As measured, YS (Fm-3m) has a shear modulus of 48.88 GPa (NaCl type, polycrystal), a Young's modulus of 125.5 GPa (single crystal, isotropic average of ultrasonic single-crystal elastic constants), a C11 of 250 GPa, a C12 of 20 GPa, a C44 of 30 GPa and a Poisson's ratio of 0.284 (NaCl type, polycrystal).
Task: estimate the PET-MAD-S 1.6 (machine-learned potential) result for NaCl-type yttrium monosulfide.
Answer: shear modulus (VRH average) 41.72 GPa, Young's modulus (Voigt–Reuss–Hill average) 108.9 GPa, elastic constant C11 225.3 GPa, elastic constant C12 27.30 GPa, elastic constant C44 21.30 GPa and VRH Poisson's ratio 0.305

Q: What does TPSS give for Ni3Pt4CoSi8 [Pm] (+2.4% uniaxial strain along [001])?
A: The computed band gap is 0.00 eV.

As measured, CaMnSi (P4/nmm) has an ordered moment of 3.3 μB (for Mn, roughly, by neutron diffraction).
Q: What does r2SCAN give for CaMnSi [P4/nmm]?
A: The electronic density of states near the Fermi level (within about 0.2 eV) is 0.664 states/eV per atom, the spin polarisation in the vicinity of the Fermi level is -44.23 % and the maximum spin magnetic moment on a single atom is 2.618 Bohr magnetons.

Task: estimate the PBEsol result for A15 CoV3 (+1.6% biaxial strain in the (001) plane, other dimensions held).
Answer: mean distance to the closest neighbouring atom 2.389 Å, min. V–1NN distance 2.301 Å and longest V–neighbour distance in the first coordination sphere 2.857 Å

Task: estimate the PBE result for SiPb [P63/mmc] (remark: doubtful).
Answer: mean magnitude of the group velocity on the Fermi surface 9.793 10⁵ m/s

Task: estimate the PBE result for In3AlN2As2 [Pm].
Answer: E_form -0.21 eV atom⁻¹

Q: What does PBE give for TiZr6GeO16 [C2]?
A: The mean atomic volume is 11.3 Å^3/atom.

Q: What does PBEsol give for YMn3Nb3Ge6 [P6mm]?
A: The E_form is -0.37 eV atom⁻¹.

Q: What does PET-OMat-S (machine-learned potential) give for CoPt2NiGe4 [Pm] (+1.6% uniaxial strain along [100], other dimensions held)?
A: The elastic strain energy is 2.603 meV/atom and the uniaxial normal stress (compression negative) is 3.370 GPa.

Task: estimate the r2SCAN result for Ge5C7 [Cm].
Answer: min. C–1NN distance 1.340 Å and longest C–neighbour distance in the first coordination sphere 2.172 Å

Task: estimate the PBEsol0 result for GaIn2BiO6 [R3].
Answer: computed band gap 3.52 eV

Q: What does PBEsol+D3 give for Zn2CdMgO4 [Amm2] (+1.2% biaxial strain in the (001) plane)?
A: The harmonic mean of the directional hole effective masses is 0.516 m_0, the elastic strain energy is 2.028 meV/atom and the avg. in-plane stress (+ = tension) is 2.049 GPa.

When unstrained Cu2ZnSnSe4 (stannite, I-42m) is measured, a = 5.681, c = 11.34 Å (300 K) and the density is 5.67 g/cm³ (298 K).
Task: estimate the PBEsol result for Cu2ZnSnSe4 [I-42m] (-2% uniaxial strain along [001]).
Answer: unit cell dimension a 5.711 Å, lattice parameter c 11.10 Å, density 5.751 g cm⁻³, mean distance to the closest neighbouring atom 2.418 Å, min. Se–1NN distance 2.384 Å and longest Se–neighbour distance in the first coordination sphere 2.589 Å

Q: What does PBE give for MnFe3Pd4 [I4/mmm]?
A: The density is 9.548 g cm⁻³, the mean distance to the closest neighbouring atom is 2.695 Å, the unit cell dimension a is 5.491 Å, the lattice parameter c is 7.478 Å and the mean bond length between the Pd site and its 12 nearest neighbours is 2.712 Å.

Task: estimate the rigid-ion Morse (force field) result for SiGe3O8 [Cmmm].
Answer: relative energy E_rel (reference: Immm ordering) -1.158 meV/atom

Q: What does PET-OMAD-S (machine-learned potential) give for thallium monoselenide [P63/mmc] (-0.5% biaxial strain in the (0001) plane)?
A: The elastic strain energy is 0.330 meV/atom and the avg. in-plane stress (+ = tension) is -0.329 GPa.

Experiment gives CuAl2 (I4/mcm) a volume of 14.96 Å³/atom (diffraction).
Q: What does optB86b-vdW give for theta-CuAl2 [I4/mcm]?
A: The mean atomic volume is 14.7 Å^3/atom.

Task: estimate the RPBE result for SnGeSi2O8 [Pmmm].
Answer: mean atomic volume 10.0 Å^3/atom

Task: estimate the PBE+U result for Tl2CoF5 [Cmcm].
Answer: maximum spin magnetic moment on a single atom 3.220 Bohr magnetons

Q: What does SevenNet-0 (machine-learned potential) give for AlGaInN3 [I4mm]?
A: The elastic constant C44 is 81.04 GPa, the VRH Poisson's ratio is 0.311, the polycrystalline longitudinal sound velocity is 6.477 km/s, the polycrystalline shear wave velocity is 3.395 km/s and the Debye temperature from elastic wave velocities is 504.0 K.

Task: estimate the LDA result for PdWGe [P-62m].
Answer: electronic density of states near the Fermi level (within about 0.2 eV) 0.715 states/eV per atom

Task: estimate the PET-MAD-S 1.6 (machine-learned potential) result for SnSi5Ge6 [C2].
Answer: shear modulus (VRH average) 42.69 GPa, Young's modulus (Voigt–Reuss–Hill average) 107.3 GPa, VRH Poisson's ratio 0.256, calculated Vickers hardness (empirical relation) 6.446 GPa, polycrystalline longitudinal sound velocity 5.516 km/s and polycrystalline shear wave velocity 3.158 km/s

Q: What does MACE-MPA-0+D3(BJ) (machine-learned potential) give for Mo3WS8 [Pmm2]?
A: The compression modulus is 74 GPa.

Q: What does SevenNet-0 (machine-learned potential) give for Zr2TaC [P63/mmc]?
A: The mean atomic volume is 17.1 Å^3/atom.